Computed values

- tetragonal ordered Zr$_{0.5}$Hf$_{0.5}$C [P4/mmm, no. 123]: DFT (PBEsol) elastic stiffness constant C$_{33}$ 518.7 GPa, elastic stiffness constant C$_{44}$ 163.8 GPa, ν$_H$ 0.204, aggregate compressional wave velocity V$_P$ 7.017 km/s, polycrystalline transverse sound velocity 4.278 km/s, θ$_D$ from the mean sound velocity 606.6 K
- tetragonal ordered AlAs$_{0.5}$Sb$_{0.5}$ [P-4m2, no. 115]: DFT (PBE) elastic stiffness constant C$_{33}$ 88.88 GPa, elastic stiffness constant C$_{44}$ 43.12 GPa
- tetragonal Mg$_5$ZnO$_6$ [P4/mmm, no. 123]: DFT (r2SCAN) elastic stiffness constant C$_{33}$ 301.6 GPa, elastic stiffness constant C$_{44}$ 143.6 GPa
- BaSrHfSnO6 [P4/nmm]: DFT (PBEsol) elastic stiffness constant C$_{33}$ 327.2 GPa, elastic stiffness constant C$_{44}$ 87.91 GPa
- hexagonal NbWS$_4$ [P-6m2, no. 187]: GFN1-xTB (tight binding) elastic stiffness constant C$_{33}$ 90.75 GPa, elastic stiffness constant C$_{44}$ 3.78 GPa
- trigonal ordered Si$_{0.5}$Ge$_{0.5}$ [P3m1, no. 156]: DFT (PBEsol) elastic stiffness constant C$_{33}$ 187.1 GPa, elastic stiffness constant C$_{44}$ 42.88 GPa
- hexagonal ordered W$_{0.5}$Mo$_{0.5}$Te$_2$ [P-6m2, no. 187]: rev-vdW-DF2 elastic stiffness constant C$_{33}$ 46.24 GPa, elastic stiffness constant C$_{44}$ 21.18 GPa, ν$_H$ 0.181
- hcp Ag [P63/mmc]: DFT (r2SCAN) elastic stiffness constant C$_{33}$ 162.4 GPa, elastic stiffness constant C$_{44}$ 23.16 GPa, ν$_H$ 0.367, aggregate compressional wave velocity V$_P$ 3.744 km/s, polycrystalline transverse sound velocity 1.715 km/s, θ$_D$ from the mean sound velocity 222.2 K; vs measured: Ag (Fm-3m): longitudinal speed of sound = 3.6 km/s (approximate), transverse speed of sound = 1610 m/s (298 K), Debye temperature = 226 K (from elastic constants, T to 0 K); Ag (fcc, Fm-3m): Poisson's ratio = 0.37
- tetragonal NaLaTi$_2$O$_6$ [P4/mmm, no. 123]: DFT (PBEsol) elastic stiffness constant C$_{33}$ 342.2 GPa, elastic stiffness constant C$_{44}$ 85.32 GPa, ν$_H$ 0.280, aggregate compressional wave velocity V$_P$ 7.997 km/s, polycrystalline transverse sound velocity 4.421 km/s, θ$_D$ from the mean sound velocity 649.0 K
- rhombohedral NaAgCl$_2$ [R-3m, no. 166]: DFT (PBE) elastic stiffness constant C$_{33}$ 41.35 GPa, elastic stiffness constant C$_{44}$ 5.84 GPa, ν$_H$ 0.393, aggregate compressional wave velocity V$_P$ 3.318 km/s, polycrystalline transverse sound velocity 1.392 km/s, θ$_D$ from the mean sound velocity 165.8 K
- 6H-SiC [P6$_3$mc, no. 186], P63mc symmetry prior to optimization: DFT (LDA) elastic stiffness constant C$_{33}$ 561.8 GPa, elastic stiffness constant C$_{44}$ 163.8 GPa; vs measured: C33 = 553 GPa (6-layer polytype, single crystal, 300 K), C44 = 168 GPa (6H, single crystal, 298 K, mixed polytype specimen, predominantly 6H)
- ZnO: DFT (PBE) elastic stiffness constant C$_{33}$ 197.0 GPa, elastic stiffness constant C$_{44}$ 35.83 GPa, ν$_H$ 0.357, aggregate compressional wave velocity V$_P$ 5.776 km/s, polycrystalline transverse sound velocity 2.724 km/s, θ$_D$ from the mean sound velocity 393.6 K; vs measured: C33 = 210.9 GPa (single crystal), C44 = 42.47 GPa, Poisson's ratio = 0.357 (wurtzite, single crystal, 293 K, Hill average from single-crystal constants, ultrasonic pulse), longitudinal speed of sound = 5.96 km/s (Voigt-Reuss-Hill average of measured elastic constants), transverse speed of sound = 3 km/s, Debye temperature = 416 K (wurtzite, extrapolated to 0 K)
- trigonal PtSe$_2$ [P-3m1, no. 164], lattice parameters set to PtS$_2$ values: PBE+D3(BJ) elastic stiffness constant C$_{33}$ 153.7 GPa, elastic stiffness constant C$_{44}$ 98.98 GPa; vs measured: PtSe2 (layered, P-3m1): C33 = 31.8 GPa (film, low-frequency Raman and coherent phonon spectroscopy)
- trigonal ordered GaSe$_{0.75}$S$_{0.25}$ [P3m1, no. 156]: PBE+D3(BJ) elastic stiffness constant C$_{33}$ 36.36 GPa, elastic stiffness constant C$_{44}$ 10.51 GPa, ν$_H$ 0.241
- rhombohedral InAlO$_3$ [R32, no. 155]: DFT (r2SCAN) elastic stiffness constant C$_{33}$ 318.0 GPa, elastic stiffness constant C$_{44}$ 88.48 GPa, ν$_H$ 0.303, aggregate compressional wave velocity V$_P$ 7.554 km/s, polycrystalline transverse sound velocity 4.018 km/s, θ$_D$ from the mean sound velocity 609.6 K
- quartz-type GeO$_2$: DFT (PBEsol) elastic stiffness constant C$_{33}$ 102.8 GPa, elastic stiffness constant C$_{44}$ 31.68 GPa, aggregate compressional wave velocity V$_P$ 4.091 km/s, polycrystalline transverse sound velocity 2.430 km/s, θ$_D$ from the mean sound velocity 335.4 K; vs measured: C33 = 118.8 GPa (single crystal, Brillouin scattering), C44 = 38.6 GPa (single crystal, Brillouin scattering), longitudinal speed of sound = 4.1 km/s (α-quartz, polycrystal), transverse speed of sound = 2.55 km/s (α-quartz, polycrystal); GeO2 (amorphous): Debye temperature = 307 K (from elastic constants, sound velocities)